Computed values

Measurements on unstrained Lu2O3 (Ia-3) find a band gap of 5.5 eV (optical edge). HSE06@PBE predicts that A-type Lu2O3 (P-3m1) (+0.75% biaxial strain in the (0001) plane) has a calculated smallest direct gap of 5.783 eV. PET-MAD-S 1.6 (machine-learned potential) predicts that ScAl₃N₄ (Pm3̄m) (+3% uniaxial deformation along [110], cell otherwise fixed) has a lowest optical phonon at the zone centre (negative if imaginary) of 236.3 cm⁻¹. DFT-PBE gives SnCSi₂O₈ (C2) (under 6 GPa) (remark: doubtful) a hole mass (harmonic mean over directions) of 3.185 m_e. In the lab, unstrained Si3N4 (P31c) shows an optical gap of 5.6 eV (powder, diffuse reflectance edge). GLLB-SC predicts that α-Si₃N₄ (uniaxially strained by +2.4% along [112̄0]) has a calculated band gap of 6.85 eV. rVV10 predicts that SnSiTe (P4/nmm) (+0.8% biaxial strain parallel to (001)) has a density of states within about 0.2 eV of the Fermi level of 0.483 states/eV per atom and a mean in-plane stress, positive in tension of 0.702 GPa. PW91 gives Si3Ge3P8 (Pm) a density of states within about 0.4 eV of the Fermi level of 0.206 states/eV per atom. PBE+U predicts that NaBaTiBiO₆ (F4̄3m) has a calculated band gap of 0.75 eV. rev-vdW-DF2 gives Ge₄SSe₇ (Pm) a formation energy of -0.15 eV per atom. non-SCC DFTB (tight binding) gives SiO2 (Ima2) (-1.6% biaxial strain in the (001) plane) an energy relative to the unstrained cell of 3.537 meV/atom and a mean in-plane stress, positive in tension of -2.112 GPa. PBE+D3(BJ) gives a sheet of BiSb3Te6 (+1.5% biaxial strain in its plane) an ionization energy of 5.19 eV. DFT-PBEsol gives NaSeH (Pbcm) a density of 3.040 g/cm³, a mean distance to the nearest neighbour of 1.962 Å, a lattice constant a of 3.836 Å, a lattice constant b of 7.496 Å, a lattice constant c of 7.824 Å and a mean distance from the Se site to its first shell of neighbours of 1.500 Å. PBE0 predicts that Hf₃SnO₈ (P4̄3m) has a calculated smallest direct gap of 6.237 eV.